Calculated properties

## PdHg4 [Im-3m]
r2SCAN results
hyperbolic window width ΔE: 0.00 eV
C*: 12
perceptual lightness L*: 83
a*: 3
colour coordinate b*: 12
minimum principal-axis plasma energy ħω_p,min: 4.11 eV

## As₆SnTc₃ [Cmce, orthorhombic]
r2SCAN, of the electrons alone, at long wavelengths results
optical refractive index: 5.030
birefringence Δn: 0.048

## La₃P₈Th₅ [C2/m, monoclinic]
PBEsol results
average linear CTE at 300 K from full quasi-harmonic PBEsol calculations: 6.9 10⁻⁶/K
proportion of the expansion from γ > 0 modes offset by γ < 0 modes at 300 K in PBEsol: 1 %

## HInPbSr [P3m1, trigonal], element: Sr
PBEsol, harmonic results
PBEsol frequency of the lowest zone-center optical mode (imaginary shown as negative): 88 cm^-1
ω_max(Γ) (PBEsol, no NAC): 1086 cm^-1
lowest cell-doubling zone-boundary phonon frequency from PBEsol (imaginary frequencies given as negative): 24 cm^-1
most negative phonon frequency (PBEsol, 0 if no imaginary modes): 0 cm^-1
maximum lattice vibrational frequency at the PBEsol level: 1168 cm^-1
⟨ωph⟩ from PBEsol: 242 cm^-1

## YbCl₂ (ytterbium(II) chloride) [Pnnm, orthorhombic]
r2SCAN+rVV10 results
cell volume per atom: 27.0 Å³/atom
observed: YbCl2 (Pbca): volume = 25.61 Å³/atom (diffraction)

## AuNSr₂ [Cmcm, orthorhombic]
HSE06 with spin-orbit coupling results
E_inv (HSE06, negative for inverted bands): 1.24 eV
bandgap calculated using HSE06 with SOC: 0.07 eV
topologically nontrivial band gap calculated with HSE06: 0.00 eV

## Na₃YF₆ (sodium hexafluoroyttrate) [Fm3̄m, cubic]
r2SCAN+rVV10 results
mass density: 2.86 g/cm3
energy above the lowest-energy combination of other phases: 248 meV/atom
cohesive energy Ec: 4.68 eV/atom

## NaLi2In [Fm-3m]
a learned potential, Reuss's bound at 300 K, on a structure that the potential relaxed and DFT didn't results
MLIP-predicted bulk modulus (Reuss average) at 300 K: 23.1 GPa